1. Zn5MgSb4 (#111), at 1.5 GPa: PBE cell parameter a 6.291 Å, cell length c 6.470 Å, crystal density 5.435 g/cm³, mean distance to the closest neighbouring atom 2.728 Å, shortest Zn nearest-neighbour distance 2.693 Å, distance from Zn to its farthest first-shell neighbor 2.764 Å
2. scandium aluminate (#155), +2% uniaxial strain along [0001]: rigid-ion Morse (force field) E(ε) − E(0) 3.664 meV atom⁻¹, uniaxial tensile stress (negative in compression) 5.859 GPa
3. Al3PAs2 (Imm2): TPSS volume per atom 22.3 Å^3/atom
4. α-cristobalite SiO2 (P43212): PBEsol ΔE_f -2.88 eV/atom [measured: formation enthalpy -909.5 kJ/mol (α-cristobalite, 298 K)]
5. PtPdSe4 (P21/c), +3% uniaxial strain along [010]: HSE06 calculated minimum direct band gap 1.453 eV
6. SnWTe4 (#187): LDA volume per atom 26.2 Å^3/atom
7. ZrHf2GeO8 (#25): WC volume per atom 10.8 Å^3/atom
8. Mo2SSe3 (#31), -2.4% biaxial strain in the (001) plane: rev-vdW-DF2 (remark: doubtful) CBM effective mass 0.49 m_e
9. PbFCl-type CaFCl, at 2.5 GPa: r2SCAN+rVV10 volume per atom 16.3 Å^3/atom [measured: CaFCl (P4/nmm) at ambient pressure: volume 17.23 Å³/atom (diffraction)]
10. SnGeSi2O8 (#12): GW (G0W0@PBE) calculated electronic band gap 4.77 eV
11. FeCoPtNi (Pmmm), +2% uniaxial strain along [010], other dimensions held: PBEsol (remark: doubtful) mean magnitude of the group velocity on the Fermi surface 3.404 10⁵ m/s, E(ε) − E(0) 4.524 meV atom⁻¹
12. W4Mo3 (Fmm2), +2% uniaxial strain along [010], other dimensions held: PBEsol mean distance to the closest neighbouring atom 2.723 Å, shortest W nearest-neighbour distance 2.721 Å, distance from W to its farthest first-shell neighbor 2.760 Å